DFT results

Calculations on Ga4 Pt4 Y3 [Immm, #71] with r2SCAN yield an atomic volume of 18.9 A^3/atom. Calculations on Co7 Sn6 Y4 [Im3̄m, #229] with r2SCAN yield an atomic volume of 18.8 A^3/atom. With r2SCAN+rVV10, we obtain for Pt1 S8 Ti3 [R3̄m, #166] an atomic volume of 19.8 A^3/atom. Calculations on SnTa3Se6 [P63/mcm] with r2SCAN yield an atomic volume of 23.9 A^3/atom. With r2SCAN, we obtain for Sr2MnS2F2 [P-4m2] an atomic volume of 19.5 A^3/atom. With r2SCAN, we obtain for Ag1 Lu1 Sn1 [P6̄2m, #189] an atomic volume of 22.5 A^3/atom. Calculations on Mg3Zr2Ga3 [Pmmm] with r2SCAN yield an atomic volume of 18.6 A^3/atom. Calculations on Ga1 Li1 S1 Se1 [Cc, #9] with r2SCAN yield an atomic volume of 21.6 A^3/atom. Calculations on F6 W1 Yb1 [P1̄, #2] with r2SCAN+U yield an atomic volume of 16.8 A^3/atom. With r2SCAN+rVV10, we obtain for Cd1 Gd2 Se4 [Fd3̄m, #227] an atomic volume of 29.1 A^3/atom. With r2SCAN, we obtain for Au1 Ge3 Pt4 Sr2 [P4̄m2, #115] an atomic volume of 20.2 A^3/atom. With r2SCAN, we obtain for Mg8AuAl2 [Immm] an atomic volume of 20.5 A^3/atom. With r2SCAN+U, we obtain for Cu1 F9 K3 Pd2 [C2/m, #12] an atomic volume of 14.7 A^3/atom. Calculations on FrCeTe2 [R-3m] with r2SCAN+rVV10 yield an atomic volume of 43.1 A^3/atom. With r2SCAN+U, we obtain for Cr1 Mn1 O8 P2 [P1, #1] an atomic volume of 11.6 A^3/atom. With r2SCAN, we obtain for YCuZn [P-62m] an atomic volume of 18.6 A^3/atom. Calculations on As1 La8 P3 Se4 [R3̄m, #166] with r2SCAN+rVV10 yield an atomic volume of 28.1 A^3/atom. With r2SCAN, we obtain for Hf3Zr3MnSb2 [P-62m] an atomic volume of 21.3 A^3/atom. Calculations on C₁₂H₁₂Cl₄CuN₂ [P1̄, #2] with r2SCAN+rVV10 yield an atomic volume of 11.1 A^3/atom. Measurements on it find a volume of 11.58 Å³/atom (273 K, diffraction). With r2SCAN, we obtain for As2 Fe1 Mn1 Sr1 [I4̄m2, #119] an atomic volume of 20.8 A^3/atom. Calculations on F6 Ge1 Hg1 [R3̄, #148] with r2SCAN yield an atomic volume of 13.4 A^3/atom. Calculations on La4Ag2N [P21/m] with r2SCAN yield an atomic volume of 30.3 A^3/atom. Calculations on Pd4Zn3In [R-3m] with r2SCAN yield an atomic volume of 14.9 A^3/atom. With r2SCAN, we obtain for Mg1 S8 Ti4 [R3̄m, #166] an atomic volume of 19.3 A^3/atom. With r2SCAN+rVV10, we obtain for Br6 Hg1 Np1 Tl1 [P312, #149] an atomic volume of 34.2 A^3/atom. Calculations on In5 Te1 [Cm, #8] with r2SCAN yield an atomic volume of 29.2 A^3/atom. With r2SCAN+U, we obtain for Cs2NiF5 [P4/mmm] an atomic volume of 20.9 A^3/atom. With r2SCAN, we obtain for Au2 Ca8 Rh1 [C2/m, #12] an atomic volume of 32.8 A^3/atom. With r2SCAN, we obtain for Al3 Au1 La2 Pt4 [P4̄m2, #115] an atomic volume of 19.7 A^3/atom. With r2SCAN, we obtain for Zr5FeBi3 [P-62m] an atomic volume of 22.0 A^3/atom. Calculations on Au3 Ca1 La2 [P4/mmm, #123] with r2SCAN yield an atomic volume of 25.9 A^3/atom. With r2SCAN, we obtain for Ni [R3̄m, #166] an atomic volume of 10.6 A^3/atom. When Ni (Fm-3m) is measured, the volume is 10.94 Å³/atom (diffraction).